Calculated properties

With PET-OMAD-S (machine-learned potential), we obtain for LuAuSSe in R-3m a formation energy of -0.94 eV/atom. With r2SCAN, we obtain for Sc4La3BiO12 in P1 a longest O–X distance (X = first-shell neighbor) of 2.462 Å. With HSE06, we obtain for InGa5Sb6 in P-4m2 a theoretical direct gap Eg,dir of 0.599 eV. With r2SCAN, we obtain for TiIr6Rh in Fm-3m an electron-phonon coupling constant λ of 0.368 and an electronic MFP λe (T = 300 K) of 7.858 nm. With HSE06, we obtain for CuNi2Sn in P4/mmm (remark: doubtful: the cell and its end members may not have kept one structure) a ΔH_mix relative to Ni3Sn (Pm-3m) and Cu3Sn (Pm-3m) of -27.50 meV per atom. Calculations on BaCa2PSb in P4mm with PBEsol yield a formation energy of -1.03 eV/atom. Calculations on B20 CoSi in P213 with r2SCAN yield a speed of sound (longitudinal, polycrystalline) of 7.840 km/s, a transverse elastic wave velocity in the polycrystal of 4.404 km/s and a Debye temperature (elastic) of 665.8 K. When it is measured, the Debye temperature is 625 K (single crystal, from elastic constants, from measured low-temperature elastic constants). With HISS, we obtain for ScLaPt2Al2 in P-3m1 (at 4 GPa) a wavenumber of the lowest-lying optical phonon at the Brillouin zone centre (negative if imaginary) of 75.95 cm^-1. Calculations on BaSrHf2O6 in R3 with LDA yield a direction-averaged optical dielectric constant of 4.025, an orientationally averaged refractive index in the long-wavelength limit of 2.006 and a signed birefringence (nε − nω) of -0.084. Calculations on K2HOCl in P21/m ([001] axis strained by +2%, remaining dimensions unchanged) with MACE-MPA-0 (machine-learned potential) yield an E_strained − E_unstrained of 1.004 meV per atom and a uniaxial stress (tension positive) of 0.725 GPa. With PBEsol+DMFT, we obtain for Ru4CN2O in P2/m a theoretical electronic band gap of 0.00 eV. With HSE06, we obtain for Sn2GeSi in P-4m2 (under an applied pressure of 4 GPa) a theoretical electronic band gap of 0.76 eV. Calculations on RhAlCu4 in P4/mmm with PET-OMAD-S (machine-learned potential) yield a wavenumber of the lowest-lying optical phonon at the Brillouin zone centre (negative if imaginary) of 125.6 cm^-1. Calculations on Ca3Cd2Se4Te in Cm with SevenNet-l3i5 (machine-learned potential) yield a Debye temperature (elastic) of 211.9 K. Calculations on LiScS2 in P-3m1 with LDA yield a theoretical direct gap Eg,dir of 2.176 eV. Calculations on La2Ag2O5 in C2/m with r2SCAN (remark: without LO-TO splitting) yield an ω_max(Γ) of 556 cm^-1. Calculations on La4PAsSb2 in P2/m with r2SCAN yield a wavenumber of the lowest-lying optical phonon at the Brillouin zone centre (negative if imaginary) of 69.68 cm^-1. Calculations on NdIrSi3 in I4mm (on the lattice of NdCoSi3) with SevenNet-0 (machine-learned potential) (remark: without LO-TO splitting) yield an ω_max(Γ) of 401 cm^-1. With PBEsol, we obtain for YRhPtPd in Pmmm (on the lattice of ScRhPtPd) an electronic DOS in a window of about ±0.2 eV centered on the Fermi energy of 0.934 states/eV per atom, an average Fermi velocity of 3.813 10⁵ m/s, a free-carrier plasma energy averaged over all directions of 5.487 eV and a (ρλ)_avg over directions of 7.542 10⁻¹⁶ Ω m². With PBEsol, we obtain for LaAuGa2Al4 in P4/mmm (remark: without LO-TO splitting) an ω_max(Γ) of 340 cm^-1. With LDA, we obtain for La2MgZnN in P4/mmm (under an applied pressure of 1.5 GPa) a wavenumber of the lowest-lying optical phonon at the Brillouin zone centre (negative if imaginary) of 45.65 cm^-1. Calculations on rutile-type ZrO2 ((001) plane strained biaxially by +1%) with MS-PBEl yield a theoretical electronic band gap of 3.89 eV. Experimentally, unstrained ZrO2 (phase not stated) has a band gap of 5.6 eV (nominal reported gap). With HSE06, we obtain for Zn5S2Te3 in Imm2 a maximum zone-centre vibrational frequency of the computational cell of 296.3 cm^-1. With PBEsol, we obtain for PdSnBi2 in Cmmm a theoretical electronic band gap of 0.00 eV. Calculations on SrSnZnSb2 in Cmc21 (on the lattice of BaSnZnSb2) with PET-MAD-S 1.6 (machine-learned potential) yield a wavenumber of the lowest-lying optical phonon at the Brillouin zone centre (negative if imaginary) of 37.30 cm^-1. With GFN1-xTB (tight binding), we obtain for tungstenite (WS2) in P63/mmc (remark: doubtful: it relaxed to a cell whose proportions differ from the given one's by over 8%) an atomic volume of 17.1 Å3/atom. As measured, it has a volume of 17.68 Å³/atom (diffraction). Calculations on RbAgPo in P4/nmm with LDA (remark: without LO-TO splitting) yield an ω_max(Γ) of 107 cm^-1. Calculations on Y2AsBi in P4/nmm with PBEsol (remark: without LO-TO splitting) yield an ω_max(Γ) of 260 cm^-1. With r2SCAN, we obtain for Hf2InAlC in P4/mmm a ρλ product along [001] of 10.16 10⁻¹⁶ Ω m². With vdW-DF-cx, we obtain for Ta2WSnTe8 in P3m1 an electronic DOS in a window of about ±0.4 eV centered on the Fermi energy of 0.570 states/eV per atom. Calculations on ideal beta-cristobalite GaPO4 with r2SCAN+D3(BJ) yield a formation energy of -2.22 eV/atom. Measurements on GaPO4 (trigonal, P3121) find a formation enthalpy of -1413 kJ/mol. Calculations on MoNb5N6 in P-62m with PET-OMat-S (machine-learned potential) yield a formation energy of -0.93 eV/atom.